Calculated properties

MgGaCrO4 (P4122) was studied in r2SCAN+U, where its B0 equals 199 GPa.

Ni4InSb (P-6m2) was studied in r2SCAN+rVV10, where its formation energy from the elements equals -0.08 eV atom⁻¹.

Within isotropic Eliashberg theory in r2SCAN, NaSc2S3 (C2/m) (spin-orbit: if heavy) is found to have a superconducting critical temperature Tc from the isotropic Eliashberg equations of 0.0 K.

Within r²SCAN, TiFe14Si (Cmmm) is found to have a ρ_calc of 7.52 g/cm³, an energy above the convex hull of competing phases of 34 meV atom⁻¹, an atomisation energy per atom of 4.76 eV atom⁻¹ and a DOS at EF of 0.52 per eV per atom.

Within r2SCAN+DMFT at 600 K with a fixed double counting, G-phase Ta6Co16Ge7 is found to have a relative change in ρ at one-tenth of the assumed scattering rate of 56 %.

Within r²SCAN, AgInGeSe4 (I-4) is found to have a BTE-calculated LTC along the a axis at 300 K using r2SCAN of 2.18 W/(m·K), a b-axis κl at T = 300 K obtained by solving the BTE with the r²SCAN functional of 2.18 W/(m·K), a r2SCAN BTE lattice thermal conductivity along c at 300 K of 2.07 W/(m·K), a r2SCAN BTE mean free path Λ50 at 50% thermal conductivity accumulation at 300 K of 77.6 nm, a directionally averaged lattice thermal conductivity κl at 300 K for a monoisotopic composition (Peierls–Boltzmann equation, r2SCAN) of 2.16 W/(m·K) and a Γ_4ph/Γ_total of heat-carrying phonons at 300 K (r2SCAN, BTE) of 16.2 %.

TlHfTe2 (R-3m) was studied in r²SCAN, where its calculated band gap Eg equals 0.00 eV.

Within Boltzmann equation in r2SCAN+U, gadolinium vanadate (I41/amd) is found to have a coherence fraction κC/κL at 300 K (r2SCAN+U, BTE) of 4.41 % and an average phonon linewidth-to-frequency ratio at 300 K from the Boltzmann transport equation with r2SCAN+U of 1.96 %.

Within the Boltzmann equation for a metal (r2SCAN, scaled by Ziman's formula, with PBEsol's spin-orbit correction), Ca2PtGe3 (P6/mmm) (spin-orbit: if heavy) is found to have a ρph(77 K) from Ziman's formula (r2SCAN, with any SOC correction) of 7.59 μΩ-cm.

The (100) surface of NaAg3HfTe4 (P-43m) was studied in r²SCAN (remark: may be polar), where its surface energy equals 0.66 J/m2.

Within strained cells' levels (r2SCAN, without spin-orbit coupling), Be2GeSiP4 (I-4) is found to have a deformation potential constant E1 for electrons of 1.8 eV.

V4Co2N (Fd-3m) was studied in r2SCAN, for the best-conducting or the mean polarisation (remark: above a zero of ε1 at 0.25 eV that is too damped to count), where its lowest plasmon energy for the electric field along the most conductive direction or averaged over directions equals 14.04 eV.

Within r²SCAN, matlockite-type neodymium oxychloride is found to have a ρ_calc of 5.82 g/cm³ and an energy above the convex hull of competing phases of -190 meV atom⁻¹.

wurtzite-derived Zn2PN3 was studied in HSE06, where its calculated band gap Eg equals 4.17 eV. Experimentally, it has a band gap of 4.2 eV (powder, N K-edge X-ray emission and absorption spectroscopy).

Ba3In2P4 (C2/c) was studied in r²SCAN, where its B0 equals 44 GPa.

Sr2Pt3 (Cmce) was studied in r²SCAN, where its ρ_calc equals 10.89 g/cm³, its energy above the convex hull of competing phases equals -16 meV atom⁻¹, its atomisation energy per atom equals 5.07 eV atom⁻¹ and its DOS at EF equals 0.26 per eV per atom.